Simulation summary

[r2SCAN+rVV10] (NF3)(CF4) [R3m]: D_calc = 2.11 g/cm3, formation energy ΔE_cp relative to the most competing phases = 13 meV per atom, E_coh = 3.42 eV per atom
[rev-vdW-DF2] B9C2N9 [P1]: V/N = 8.9 Å3/atom
[r²SCAN] RaPbO3 [Pm-3m]: calculated electronic band gap = 0.00 eV
[HSE06] CaAl3NOF12 [R3m]: calculated electronic band gap = 3.90 eV
[r2SCANh] Ba9Cd4Sb8Te [Pbam]: calculated direct gap E_g^dir = 0.69 eV, D_calc = 5.53 g/cm3, formation energy ΔE_cp relative to the most competing phases = 35 meV per atom
[r2SCAN+DMFT at 600 K, paramagnetic, with an assumed rate for phonons] Sr6La3Ga2GeV6O27 [P-31m], double counting: following, bands: r2scan, kelvin: 600: DMFT resistivity at 600 K = 418 uOhm cm
[r²SCAN] Li4H [R-3m], spin-orbit: if heavy: ρ_ph(300 K) along the most conductive axis = 10.39 uOhm cm, ρ_max/ρ_min over crystal directions = 2.72, phonon contribution to the resistivity at 77 K from Ziman's formula with the r2SCAN functional and any spin-orbit coupling (SOC) correction = 1.41 uOhm cm, r2SCAN phonon-limited temperature coefficient of resistivity α at 300 K with any correction for spin-orbit coupling = 0.413 % per K, Drude momentum relaxation time of electrons at 300 K in r2SCAN, with any spin-orbit coupling correction included = 12.3 fs, ω_p (r2SCAN + SOC correction, if any) = 5.50 eV
[r2SCAN+U, with HSE06's ε∞] Mn3TiO8 [Pm]: highest Γ-point phonon frequency including LO–TO splitting = 830 1/cm, birefringence in the static limit = 2.51
[r2SCAN+U] monoclinic manganese(II) metavanadate: V/N = 11.3 Å3/atom [experimental value: volume 11.39 Å³/atom (diffraction)]
[r2SCAN+rVV10] Ba6ZrO8 [Fm-3m]: maximum acousto-optic figure of merit M_2 for longitudinal waves = 1.34 10⁻¹⁵ s³/kg, max. Brillouin FOM (n⁷p²/ρv) = 54.9 10⁻⁹ m² s/kg, pressure derivative of the average refractive index (dn/dP) = 2.46 10⁻³ per GPa, maximum stress-optic coefficient = 5.00 per TPa
[Boltzmann equation in r2SCAN] FeRuP8 [C2], temperature: 300: average κ_L (r2SCAN, 300 K) = 38.2 W/m-K, minimum over directions of the lattice thermal conductivity κ_l at 300 K from r2SCAN Boltzmann transport = 34.56 W/m-K, anisotropy factor κ_lat(max)/κ_lat(min) at T = 300 K from the BTE with the r2SCAN meta-GGA = 1.24, mean fractional phonon linewidth at T = 300 K from r²SCAN Boltzmann transport calculations = 0.23 %, r2SCAN BTE coherent share of κ_lat at 300 K = 0.18 %
[r²SCAN] La5AuTe4(110) surface [I4/mmm]: surface energy = 0.48 J/m2